rhombohedral B4C; vdW-DF; theoretical largest energy gap near the Fermi level 1.663 eV; theoretical E_gap (HOMO-LUMO) 1.663 eV; vs experiment: band gap = 2.09 eV (boron carbide, exact stoichiometry not stated; later revised value)
rock-salt ScN (Fm-3m), neutral N vacancy, 54-atom cell; optB88-vdW; theoretical largest energy gap near the Fermi level 0.203 eV; theoretical E_gap (HOMO-LUMO) 0.000 eV; vs experiment: undoped ScN (Fm-3m): band gap = 0.9 eV
wurtzite GaN (P6_3mc, hexagonal), substitutional In on the Ga site, site fraction 1/18; PBEsol; theoretical largest energy gap near the Fermi level 1.481 eV; theoretical E_gap (HOMO-LUMO) 1.481 eV; vs experiment: undoped GaN (hexagonal, P63mc): band gap = 3.4 eV
ordered W0.5Mo0.5S1.5Se0.5 (P3m1, trigonal); HSE06; theoretical largest energy gap near the Fermi level 1.337 eV; theoretical E_gap (HOMO-LUMO) 1.337 eV
TiO2 (P6_222, hexagonal); HSE06; theoretical largest energy gap near the Fermi level 5.048 eV; theoretical E_gap (HOMO-LUMO) 5.048 eV; vs experiment: TiO2 (anatase, I41/amd): band gap = 3.2 eV
NaSi2N3 (Cmc2_1, orthorhombic); mBJ; theoretical largest energy gap near the Fermi level 5.937 eV; theoretical E_gap (HOMO-LUMO) 5.937 eV
OsSi (R3, rhombohedral), substitutional Ir on the Os site (site 2 of 2), 12.5% Ir doping, +1% biaxial strain in the (111) plane; HSEsol; theoretical largest energy gap near the Fermi level 0.578 eV; theoretical E_gap (HOMO-LUMO) 0.000 eV; total magnetization of the cell 0.988 Bohr magnetons; largest atomic spin magnetic moment 0.220 Bohr magnetons; vs experiment: undoped OsSi (cubic FeSi type, P213): band gap = 0.34 eV (300 K)
YGaAlN3 (Cm, monoclinic); HSEsol; theoretical largest energy gap near the Fermi level 3.493 eV; theoretical E_gap (HOMO-LUMO) 3.493 eV
NaMgBO3 (C2/c, monoclinic), substitutional Ge on the B site, site fraction 1/6; HSE06@PBE; theoretical largest energy gap near the Fermi level 2.037 eV; theoretical E_gap (HOMO-LUMO) 1.852 eV; total magnetization of the cell 1 Bohr magnetons; largest atomic spin magnetic moment 0.187 Bohr magnetons
MnBi2Te4, substitutional Sn on the Bi site in a sheet, dopant: Sn, 12.5%; HSE06; theoretical largest energy gap near the Fermi level 0.655 eV; theoretical E_gap (HOMO-LUMO) 0.000 eV; total magnetization of the cell 19 Bohr magnetons; largest atomic spin magnetic moment 4.489 Bohr magnetons
ordered SnS1.25Se0.5Te0.25 (Cm, monoclinic); PBE0@PBE; theoretical largest energy gap near the Fermi level 1.389 eV; theoretical E_gap (HOMO-LUMO) 1.389 eV
ordered Mg0.6Zn0.4O (C2/m, monoclinic), neutral missing Zn atom, 30-atom simulation cell; r2SCAN; theoretical largest energy gap near the Fermi level 3.323 eV; theoretical E_gap (HOMO-LUMO) 0.000 eV
marcasite-type RuSb2 (Pnnm), under -2.4% of biaxial strain in the (001) plane; B3LYP; theoretical largest energy gap near the Fermi level 0.832 eV; theoretical E_gap (HOMO-LUMO) 0.832 eV; vs experiment: unstrained RuSb2 (marcasite, Pnnm): band gap = 0.29 eV (single crystal, electrical resistivity)
MgScGaO4 (R3m, rhombohedral); PBE0; theoretical largest energy gap near the Fermi level 5.700 eV; theoretical E_gap (HOMO-LUMO) 5.700 eV
Mg2Cd2ZnTe5 (Cm), neutral Te vacancy (next to 1 Cd, 2 Mg and 1 Zn), 30-atom cell; HSE03; theoretical largest energy gap near the Fermi level 2.201 eV; theoretical E_gap (HOMO-LUMO) 2.201 eV
cubic perovskite KMgF3; HSE06; theoretical largest energy gap near the Fermi level 9.182 eV; theoretical E_gap (HOMO-LUMO) 9.182 eV
ordered W0.5Mo0.5Se1.75Te0.25 (P3m1, trigonal); HSE06@PBE; theoretical largest energy gap near the Fermi level 1.059 eV; theoretical E_gap (HOMO-LUMO) 1.059 eV
ordered Cd0.5Zn0.5S (P3m1, trigonal); HSE06@PBE; theoretical largest energy gap near the Fermi level 2.326 eV; theoretical E_gap (HOMO-LUMO) 2.326 eV
diamond cubic Si; HSE06; theoretical largest energy gap near the Fermi level 1.178 eV; theoretical E_gap (HOMO-LUMO) 1.178 eV; vs experiment: band gap = 1.12 eV (cubic, 298 K)
GaAl6As7 (Cm, monoclinic), neutral missing As atom (site 6 of 7), 42-atom simulation cell; PBE+D4 (remark: doubtful); theoretical largest energy gap near the Fermi level 0.371 eV
ZrSiC2 (R3m, rhombohedral), neutral Zr on the Si site, 28-atom simulation cell; HSE06; theoretical largest energy gap near the Fermi level 1.509 eV; theoretical E_gap (HOMO-LUMO) 1.509 eV
MgCd2SeTe2 (P3m1, trigonal), neutral missing Te atom (next to 4 Cd), 24-atom simulation cell; PBE+D3; theoretical largest energy gap near the Fermi level 1.167 eV; theoretical E_gap (HOMO-LUMO) 1.167 eV
WSSe (P3m1, trigonal), substitutional Cl on the Se site (site 1 of 4), site fraction 1/12; PBE+D3(BJ) (remark: doubtful); theoretical largest energy gap near the Fermi level 0.234 eV; vs experiment: WSSe (P3m1): optical gap = 1.9 eV (film, 1 layer, 0 K, photoluminescence)
GeSiN2O (P21), Ga substituting for Si, 1 in 6; PBEsol0; theoretical largest energy gap near the Fermi level 4.519 eV; theoretical E_gap (HOMO-LUMO) 0.918 eV; total magnetization of the cell 1 Bohr magnetons; largest atomic spin magnetic moment 0.342 Bohr magnetons
tetragonal MgF2; PBEsol; theoretical largest energy gap near the Fermi level 6.916 eV; theoretical E_gap (HOMO-LUMO) 6.916 eV; vs experiment: band gap = 12.4 eV (reflectance)
InGaAlP3 (Imm2, orthorhombic); PBE0@PBE; theoretical largest energy gap near the Fermi level 2.756 eV; theoretical E_gap (HOMO-LUMO) 2.756 eV
Mg3MnTe4 (P-4m2, tetragonal); r2SCAN0; theoretical largest energy gap near the Fermi level 4.192 eV; theoretical E_gap (HOMO-LUMO) 4.192 eV; largest atomic spin magnetic moment 4.505 Bohr magnetons
CdZn2S2Se (Imm2, orthorhombic), neutral Zn on the Cd site, 30-atom simulation cell; HSE06@PBE; theoretical largest energy gap near the Fermi level 2.288 eV; theoretical E_gap (HOMO-LUMO) 2.288 eV
BiTeCl (P63mc), Sb substituting for Te, under +4.5% of biaxial strain in the (0001) plane (on the ordered crystal's own axes), 12.5% Sb; HSE06; theoretical largest energy gap near the Fermi level 0.651 eV; theoretical E_gap (HOMO-LUMO) 0.232 eV; largest atomic spin magnetic moment 0.269 Bohr magnetons; vs experiment: BiTeCl (P63mc): band gap = 0.77 eV (an absorption edge that doping may raise slightly, at 5 K, by infrared transmission, on thin flakes)
rock-salt SrTe; HSE06@PBE; theoretical largest energy gap near the Fermi level 2.512 eV; theoretical E_gap (HOMO-LUMO) 2.512 eV; vs experiment: smallest direct gap = 3.6 eV (optical spectroscopy)
CuPt-type In0.5Ga0.5P, neutral Ga on the In site, 28-atom simulation cell; MS2; theoretical largest energy gap near the Fermi level 1.226 eV; theoretical E_gap (HOMO-LUMO) 1.226 eV; vs experiment: undoped In0.5Ga0.5P (R3m): band gap = 1.8 eV (spontaneously ordered sample, approximate value)
reidite (ZrSiO4); PBEsol; theoretical largest energy gap near the Fermi level 4.172 eV; theoretical E_gap (HOMO-LUMO) 4.172 eV; vs experiment: ZrSiO4 (phase not stated): band gap = 6.5 eV